Simulation summary

Na4Au2SbAs [Amm2] | PET-MAD-S 1.6 (machine-learned potential) (remark: without LO-TO splitting) | highest zone-center phonon frequency 211 cm⁻¹
Au3O2Rb [P-3m1] | MACE-MPA-0 (machine-learned potential) (remark: without LO-TO splitting) | highest zone-center phonon frequency 466 cm⁻¹
ZrN [P63/mmc] | PET-OMat-S (machine-learned potential) (remark: without LO-TO splitting) | highest zone-center phonon frequency 618 cm⁻¹
Si (silicon) [Ia-3], -1.5% equibiaxial strain in (001) | DFT (PBE) (remark: without LO-TO splitting) | highest zone-center phonon frequency 461 cm⁻¹ [experimental value: unstrained Si (diamond cubic, Fd-3m): highest zone-centre phonon = 520 cm⁻¹ (single crystal, micro-Raman)]